First-principles data

Compound  Space group  System  experimental value  Method  Remark  Result
Co2SbAsS2  P21, #4  biaxial ε∥ = -0.8%, (001) plane  -  DFT (PBE)  -  reciprocal of the direction-averaged inverse hole effective mass 0.529 mₑ; total energy per atom referenced to zero strain 2.065 meV/atom; half-trace of the in-plane stress tensor (compression negative) -2.566 GPa
rock salt yttrium arsenide  Fm-3m, #225  -  -  DFT (PBEsol)  -  bulk modulus B0 83 GPa
KFe2Se3  Cmcm, #63  -  -  DFT (PBE)  -  cell volume per atom 25.3 Å³/atom
Bi (bismuth)  P63/mmc, #194  -  -  DFT-LDA  doubtful  ρλ product along [001] 7.957 10⁻¹⁶ Ω m²
NbReS2Se2  R3m  at 3 GPa  -  PBE+D3(BJ)  -  cell volume per atom 17.7 Å³/atom
TiSeTe  -  freestanding sheet  -  DFT (PBEsol)  -  average DOS within approximately ±0.2 eV of the Fermi level 0.449 states/eV per atom; in-plane ⟨Y2D⟩ 49.94 N/m
hexagonal boron nitride  -  -  volume 9.04 Å³/atom (diffraction)  DFT-LDA  -  cell volume per atom 8.8 Å³/atom
Nb2Se3  P21/m, #11  uniaxial [100] strain of -2.4%  unstrained Nb2Se3 (P21/m): volume 20.02 Å³/atom (diffraction)  GFN1-xTB (tight binding)  -  cell volume per atom 18.0 Å³/atom
In6P3As2Sb  P-4m2  -2.4% uniaxial strain along [110]  -  DFT (PBEsol)  -  mean transverse normal strain 0.887 %
rhombohedral tungsten disulphide  -  biaxial ε∥ = -2%, (10-10) plane  -  PBE+D3(BJ)  -  total energy per atom referenced to zero strain 7.504 meV/atom; half-trace of the in-plane stress tensor (compression negative) -3.640 GPa
FeCoPd  I4mm, #107  -  -  DFT-LDA  -  average DOS within approximately ±0.2 eV of the Fermi level 0.922 states/eV per atom; average vF 2.786 10⁵ m/s; DOS spin polarization near EF -67.57 %; largest local spin magnetic moment μ_spin 2.795 μB
Ta2Se5  Cmmm, #65  at 1.5 GPa  -  DFT (PBE)  -  distance from Ta to its farthest first-shell neighbor 2.649 Å; ΔV/V -2.506 %
ScSbSe2Te  -  freestanding sheet, under an in-plane biaxial strain of +0.5%  -  RPBE  -  computed minimum vertical band gap 1.339 eV
MgCo3O4  P2/m, #10  uniaxial [010] strain of -2.4%  -  PET-OMat-S (machine-learned potential)  doubtful  cell volume per atom 9.7 Å³/atom
Ta2O5 (tantalum(V) oxide)  Cmmm, #65  biaxially strained by +1.6% in the (001) plane, cell otherwise fixed  -  DFT-LDA  -  avg. NN distance rNN 1.948 Å; min. O–1NN distance 1.923 Å; distance from O to its farthest first-shell neighbor 2.213 Å
Ti2Ta2NbCo5  P4/mmm, #123  biaxially strained by +3% in the (110) plane, cell otherwise fixed  -  DFT (PBEsol)  -  computed bandgap 0.00 eV
Zn5S2Se2Te  I-4m2, #119  -  -  SCAN  -  computed bandgap 1.55 eV
Hf2Sn2S7Se  Cm, #8  -  -  PBE0  -  computed minimum vertical band gap 1.752 eV
Co3Pb2  R-3m  -  -  MS2  -  average DOS within approximately ±0.2 eV of the Fermi level 0.430 states/eV per atom; DOS spin polarization near EF 3.15 %; largest local spin magnetic moment μ_spin 1.546 μB
LaAuCdCu  F-43m, #216  -  -  SevenNet-l3i5 (machine-learned potential)  -  elastic stiffness c11 89.96 GPa; elastic stiffness c12 58.09 GPa; elastic stiffness c44 -58.53 GPa
TaAl5C4Si2  P-3m1, #164  -  -  LAK  doubtful: it includes the strain energy of another functional's geometry  heat of formation 0.05 eV/atom
Ag  R-3m  -  Ag (Fm-3m): volume 17.06 Å³/atom (diffraction)  SCC-DFTB (tight binding)  -  cell volume per atom 19.3 Å³/atom
Ga4Sb3As  P3m1, #156  -  -  SCAN  doubtful: it includes the strain energy of another functional's geometry  heat of formation -0.17 eV/atom
TaWRh6  P4/mmm, #123  -  -  DFT (PBEsol)  -  cell volume per atom 14.1 Å³/atom
InSbSeTe2  -  sheet, on the lattice of BiSbSeTe2  -  DFT-LDA  -  computed minimum vertical band gap 0.833 eV
Ga5InN6  P3m1  -1% biaxial strain in the (0001) plane  -  DFT (PBE)  -  cell volume per atom 12.3 Å³/atom
CSi3  R3m, #160  -  -  GFN1-xTB (tight binding)  -  cell volume per atom 16.3 Å³/atom
Li2CdZnP2  R3m, #160  biaxial ε∥ = +2%, (0001) plane  -  DFT (PBEsol)  -  total energy per atom referenced to zero strain 5.462 meV/atom; half-trace of the in-plane stress tensor (compression negative) 2.613 GPa
InGa3Al2N6  Cm, #8  -  -  DFT (PBE)  -  heat of formation -0.62 eV/atom
Sc3TaO7  C2221, #20  biaxial ε∥ = -2%, (001) plane  -  MACE-MPA-0 (machine-learned potential)  -  cell volume per atom 11.7 Å³/atom
PdSe2  Pa-3  -  PdSe2 (Pbca): volume 21.20 Å³/atom (diffraction)  rVV10  -  cell volume per atom 21.2 Å³/atom
cinnabar mercuric telluride  P3121, #152  -  -  DFT-LDA  -  lowest zone-centre optic mode frequency (negative when imaginary) 25.51 cm-1